CdZn2S3 [I-4m2], +3% biaxial strain in the (001) plane; WC; calculated lowest direct band-gap energy E_dir 1.409 eV
In2ScN3 [Cmc2_1], lattice parameters set to ScGa2N3 values; mBJ; calculated lowest direct band-gap energy E_dir 2.508 eV
AgYSe2 [C2/m]; hybrid DFT (HSE06); calculated lowest direct band-gap energy E_dir 2.640 eV
SiGe [P-6m2]; DD-r2SCANH; calculated lowest direct band-gap energy E_dir 1.310 eV
Pb2CsF5 [I4/mmm]; DD-r2SCANH; calculated lowest direct band-gap energy E_dir 6.431 eV
stibnite Sb2S3 [Pnma], +2% uniaxial strain along [001], other dimensions held; PBEsol0; calculated lowest direct band-gap energy E_dir 2.711 eV [measured: unstrained Sb2S3 (Pnma): smallest direct gap 1.72 eV (single crystal, direct, optical absorption)]
scheelite-type lutetium arsenate, lattice parameters set to LuVO4 values; DFT-PBEsol; calculated lowest direct band-gap energy E_dir 3.630 eV
rutile germanium dioxide [P4_2/mnm], uniaxial [001] strain of -1%; hybrid DFT (HSE06); calculated lowest direct band-gap energy E_dir 3.811 eV [measured: unstrained GeO2 (rutile, P42/mnm): band gap 4.6 eV (single crystal, spectroscopic ellipsometry)]
HgMgRb2F6 [Fm-3m]; DSH; calculated lowest direct band-gap energy E_dir 8.312 eV
BaSbO3 [R-3], lattice parameters set to BaBiO3 values; QSGW; calculated lowest direct band-gap energy E_dir 3.567 eV [measured: unstrained BaSbO3 (breathing-distorted cubic perovskite, Fm-3m): smallest direct gap 2.54 eV (powder, 300 K, diffuse reflectance spectroscopy)]
PtScLiSi [F-43m], (001) plane strained biaxially by +1%; hybrid DFT (HSE06); calculated lowest direct band-gap energy E_dir 2.028 eV
GaAlBAs3 [P3m1], +3% biaxial strain in the (0001) plane, other dimensions held; DFT (r2SCAN); calculated lowest direct band-gap energy E_dir 0.295 eV